Simulation summary

InGaN2 (R3m, rhombohedral)
functional: DFT-PBEsol
remark: without LO-TO splitting
highest-frequency Γ mode without LO–TO splitting: 647 cm⁻¹

CuInO2 (P4mm, tetragonal)
functional: hybrid DFT (HSE06)
computed electronic band gap: 0.00 eV

PdCo (P-3m1), -1% biaxial strain in the (0001) plane
functional: SevenNet-0 (machine-learned potential)
remark: not the ground state
volume per atom: 13.4 Å³ per atom

Co3Ni3P2As4 (Cm, monoclinic), +0.8% (010) biaxial strain
functional: DFT (r2SCAN)
computed electronic band gap: 0.00 eV

monoclinic ZrO2 (P21/c, monoclinic)
functional: DFT (LDA)
volume per atom: 11.3 Å³ per atom
lab value: volume 11.88 Å³/atom (diffraction)

ZrHfSiGe (Pm, monoclinic)
functional: DFT-PBEsol
crystallographic density D_x: 8.784 g/cc
mean nearest-neighbor separation: 2.621 Å
a-axis lattice constant: 5.287 Å
b-axis length: 3.820 Å
unit-cell edge length c: 6.935 Å
cell angle beta (conventional cell): 90.16 °

GaAlN2 (P3m1), +1.5% uniaxial strain along [0001]
functional: GLLB-SC
average electron effective mass: 0.25 m0

cubic BaCl2, +1.5% [001] uniaxial strain
functional: MACE-MPA-0 (machine-learned potential)
volume per atom: 34.4 Å³ per atom
lab value: unstrained BaCl2 (Fm-3m): volume 32.95 Å³/atom (diffraction)

Fe2SSe (P-6m2, hexagonal), external pressure of 4 GPa
functional: DFT-PBEsol
volume per atom: 12.4 Å³ per atom

CdHgZn2S4 (P3m1), +1% biaxial strain in the (0001) plane
functional: DFT (r2SCAN)
computed min. direct gap: 1.080 eV

Ta2VN3 (R32, rhombohedral)
functional: SevenNet-l3i5 (machine-learned potential)
incompressibility: 256 GPa

VSi (Pnma, orthorhombic)
functional: DFT (r2SCAN)
volume per atom: 13.0 Å³ per atom

PdPt2 (P63/mmc)
functional: EAM (force field)
volume per atom: 15.4 Å³ per atom

BaTiNi2Sb2 (R3m), +2% uniaxial strain along [0001]
functional: MACE-MPA-0 (machine-learned potential)
strain energy per atom: 2.205 meV atom⁻¹
longitudinal stress in uniaxial tension (+) or compression (−): 1.495 GPa

Nb2Mo4IrPt (Pm), -0.8% uniaxial strain along [010]
functional: DFT (LDA)
a-axis lattice constant: 4.989 Å
b-axis length: 4.926 Å
unit-cell edge length c: 5.001 Å
crystallographic density D_x: 12.93 g/cc
mean nearest-neighbor separation: 2.531 Å
shortest Pt nearest-neighbour distance: 2.745 Å

SnGeSi4 (Cm, monoclinic), +2.4% [100] uniaxial strain, lateral dimensions fixed
functional: DFT-PBEsol
DOS near E_F (about ±0.4 eV): 0.052 states/eV per atom